Computed values

## hexagonal Nb3AlC2 [P6_3/mmc, #194], ε_biax = -2% in the (0001) plane
CHGNet 0.3.0 (machine-learned potential) results
cell volume per atom: 13 Å³ per atom

## cubic Ga4PN3 [P-43m, #215], under 15 GPa pressure
GFN1-xTB (tight binding) results
frequency of the lowest Γ-point optical mode (negative values denote imaginary frequencies): 88.53 cm⁻¹

## trigonal In3As2Sb [P3m1, #156]
PET-OMat-S (machine-learned potential) results
cell volume per atom: 32 Å³ per atom

## tetragonal ZrVTe8 [P422, #89]
PET-OMat-S (machine-learned potential) results
bulk modulus K: 28 GPa

## Hf2ZrS2Se4, freestanding sheet, uniaxially strained in-plane by +2.25%, normal to a shortest lattice vector
DFT (PBEsol) results
remark: doubtful
electron effective mass m*: 0.36 m_e

## cubic SnSi3C4 [P-43m, #215], under uniaxial strain of -0.5% in the [111] direction
GFN1-xTB (tight binding) results
frequency of the lowest Γ-point optical mode (negative values denote imaginary frequencies): 189.2 cm⁻¹

## Ni3SeO6 [R3], +1% biaxial strain in the (10-10) plane, other dimensions held
DFT (PBEsol) results
remark: not the ground state
maximum local spin moment: 1.538 Bohr magnetons
strain-induced change in total energy: 2.511 meV atom⁻¹
average of the two in-plane principal stresses (tension taken as positive): 4.055 GPa

## Sn2SSe, freestanding sheet, uniaxially strained in-plane by +3.2%, normal to a shortest lattice vector
PET-MAD-S 1.6 (machine-learned potential) results
strain-induced change in total energy: 1.346 meV atom⁻¹
uniaxial membrane stress (negative in compression): 0.505 N/m

## wurtzite InSb [P63mc], -0.75% uniaxial strain along [1-100]
DFT (r2SCAN) results
cell volume per atom: 35 Å³ per atom
observed: unstrained InSb (F-43m): volume = 33.85 Å³/atom (diffraction)

## tetragonal In5Bi3 [I4/mcm, #140], under uniaxial strain of -1% in the [110] direction
DFT-LDA results
cell volume per atom: 27 Å³ per atom

## WHfSe4 [P3m1]
r2SCAN+rVV10 results
cell volume per atom: 23 Å³ per atom

## tetragonal Ni3Cu4 [I4/mmm, #139]
vdW-DF-C09 results
remark: doubtful: it includes the strain energy of another functional's geometry
formation energy per atom: 0.0 eV atom⁻¹

## CaZn2P2 [P-3m1], +1.5% biaxial strain in the (11-20) plane
PET-OMAD-S+D3(BJ) (machine-learned potential) results
strain-induced change in total energy: 3.904 meV atom⁻¹
average of the two in-plane principal stresses (tension taken as positive): 2.305 GPa

## Sb2S3, freestanding sheet, uniaxially strained by +4.8% along a shortest lattice vector, transverse dimensions unchanged
HSE06@PBE results
conduction band minimum below the vacuum level: 5.3 eV

## hexagonal Ta5Si3 [P6_3/mcm, #193]
RPBE results
mean density of states in a window of roughly ±0.4 eV centred on EF: 0.620 states/eV per atom

## rhombohedral CePrH4 [R-3m, #166]
PET-OMat-S (machine-learned potential) results
cell volume per atom: 14 Å³ per atom

## PtPdGe2 [Pmn21], +1% uniaxial strain along [100]
DFT (PBE) results
maximum first-shell bond length around palladium: 3.028 Å
mean ε_trans: -0.367 %

## SC16 AlAs
DFT (PBE) results
G_Hill: 42.40 GPa
polycrystalline Young's modulus (Hill): 104.6 GPa
C11: 119.6 GPa
C12: 38.55 GPa
C44: 43.72 GPa
observed: AlAs (F-43m): shear modulus = 42.4 GPa, Young's modulus = 116 GPa

## trigonal Ge5Si3 [P3m1, #156], under 2 GPa pressure
PBE0 results
theoretical energy band gap: 1.6 eV

## zinc blende SiGe
DFT (PBE) results
unit cell dimension a: 5.597 Å
density ρ: 3.816 g/cm³
mean nearest-neighbor separation: 2.423 Å

## cubic perovskite PbMoO3, under 4 GPa pressure
DFT (PBE) results
remark: without LO-TO splitting
highest-frequency Γ mode without LO–TO splitting: 578 cm⁻¹

## MgSn3O4 [Amm2]
HSE06@PBE results
theoretical minimum direct band gap: 2.968 eV

## Sb2PI [P3m1], at 3 GPa
r2SCAN+D3(BJ) results
mean density of states in a window of roughly ±0.4 eV centred on EF: 0.381 states/eV per atom

## rhombohedral NiAg [R-3m, #166], under uniaxial strain of +0.5% in the [0001] direction
MS2 results
mean magnitude of the group velocity on the Fermi surface: 3.212 10⁵ m/s

## Cu3Sn [Pmmn], at 3 GPa
DFT-LDA results
mean density of states in a window of roughly ±0.2 eV centred on EF: 0.277 states/eV per atom

## rhombohedral HfZrO4 [R-3m, #166], lattice parameters set to HfTiO4 values
TPSS results
electron effective mass m*: 0.76 m_e

## Ti12BCSi4 [P-62m], +1.6% biaxial strain in the (0001) plane
PBE+rVV10L results
mean density of states in a window of roughly ±0.4 eV centred on EF: 0.640 states/eV per atom

## monoclinic Ga7AlP3As5 [Pm, #6], ε_biax = -2% in the (001) plane
HSE06@PBE results
theoretical energy band gap: 1.8 eV

## rhombohedral Fe4Pd [R-3m, #166]
EAM (force field) results
G_Hill: 71.16 GPa
polycrystalline Young's modulus (Hill): 189.0 GPa
C11: 303.6 GPa
C12: 134.2 GPa
C13: 111.6 GPa
C33: 324.8 GPa

## monoclinic TiNbGeSi3 [C2, #5], ε = +1% along [100], all other strain components zero
DFT (r2SCAN) results
DOS(EF): 0.239 states/eV per atom

## monoclinic Ti3NiSi4 [Pm, #6], ε_biax = +2% in the (001) plane
DFT (PBEsol) results
unit cell dimension a: 5.039 Å
unit cell dimension b: 3.945 Å
lattice parameter c: 5.744 Å
density ρ: 4.728 g/cm³
mean nearest-neighbor separation: 2.449 Å
minimum distance from Ti to its nearest neighbors: 2.530 Å

## BaSr2Hf3O9 [P-3m1]
SevenNet-l3i5 (machine-learned potential) results
G_Hill: 95.23 GPa
polycrystalline Young's modulus (Hill): 238.8 GPa
C11: 284.5 GPa
C12: 95.01 GPa
C13: 106.2 GPa
C33: 270.0 GPa